formula & space group & case & theory & remark & ionization potential (IP) [eV] & measured \\
\hline
C$_{2}$PtRb$_{2}$(11$\bar{2}$0) surface & P$\bar{3}$m1 & t$_{film}$ = 8.2 Å & r²SCAN & - & 2.30 & - \\
chalcopyrite copper indium diselenide(110) surface & I$\bar{4}$2d & t$_{film}$ = 8.2 Å & WC & - & 4.88 & CuInSe2 (I-42d): ionisation energy 5.65 eV (single crystal, (011) face, photoelectron spectroscopy) \\
Ga$_{2}$SeTe & R3m & two-dimensional crystal, layer count 2 & HSE06@PBE & doubtful & 5.17 & - \\
tetragonal strontium magnesium tungstate(100) surface & - & t$_{film}$ = 8.2 Å & LDA & - & 5.72 & - \\
cuprite-type silver(I) oxide(111) surface & - & t$_{film}$ = 10.9 Å & GGA-PBEsol & - & 5.05 & - \\
GeSi$_{3}$Sn$_{2}$(100) surface & Imm2 & 4.1 Å slab, dangling bonds saturated with H & revPBE & - & 4.80 & - \\
cadmium indium selenide(101) surface & I$\bar{4}$2m & t$_{film}$ = 10.6 Å & optB86b-vdW & - & 5.88 & - \\
Ge$_{2}$SiSn(11$\bar{2}$0) surface & R3m & 8.2 Å slab, dangling bonds saturated with H & GGA-PBEsol & - & 4.51 & - \\
Al$_{3}$GaIn$_{2}$S$_{2}$Se$_{4}$ & - & two-dimensional crystal & GGA-PBE & - & 5.97 & - \\
Al2NP & P3m1 & (11-20) surface, 10.5 Å film & GGA-PBE & - & 5.02 & - \\
MgSnBr6 & - & sheet & PBE+D3 & - & 7.30 & - \\
GeHfO$_{7}$Y$_{2}$(010) surface & Cm & t$_{film}$ = 4.6 Å & GGA-PBE & - & 4.91 & - \\
CdMg$_{3}$O$_{4}$(010) surface & C2/m & t$_{film}$ = 7.7 Å & PBE0@PBE & - & 6.19 & - \\
Hf$_{3}$O$_{8}$Zr(010) surface & Immm & t$_{film}$ = 10.3 Å & HSE06@PBE & - & 8.21 & - \\
copper indium oxide(11$\bar{2}$0) surface & P3m1 & t$_{film}$ = 6.9 Å & GGA-PBEsol & - & 4.68 & - \\
As$_{3}$Ga$_{2}$In(110) surface & Cmc2$_{1}$ & t$_{film}$ = 4.0 Å & GGA-PBEsol & - & 5.46 & - \\
tetragonal barium tetrafluorostannate & - & two-dimensional crystal, 1L & r²SCAN+rVV10 & - & 5.94 & - \\
BiSbSnTe$_{4}$ & R3m & two-dimensional crystal, layer count 2 & r²SCAN+rVV10 & doubtful & 5.01 & - \\
cubic scandium mononitride(110) surface & - & t$_{film}$ = 12.8 Å & GGA-PBE & - & 3.34 & - \\
Sc2CSe & P3m1 & (11-20) surface, 5.7 Å film & GGA-PBE & - & 3.66 & - \\
MgS & P63mc & (10-10) surface, 6.9 Å film & LDA & - & 6.39 & - \\
CdSeTeZn(11$\bar{2}$0) surface & R3m & t$_{film}$ = 19.7 Å & GGA-PBE & - & 5.40 & - \\
Hg$_{2}$Te$_{3}$Zn(010) surface & Imm2 & t$_{film}$ = 20.0 Å & HSE & - & 5.37 & - \\
B1 aluminum nitride(110) surface & - & t$_{film}$ = 15.7 Å & GGA-PBE & - & 4.53 & AlN (P63mc): ionisation energy 9.5 eV (air-exposed epitaxial film, unchanged after sputter and anneal, synchrotron ARUPS) \\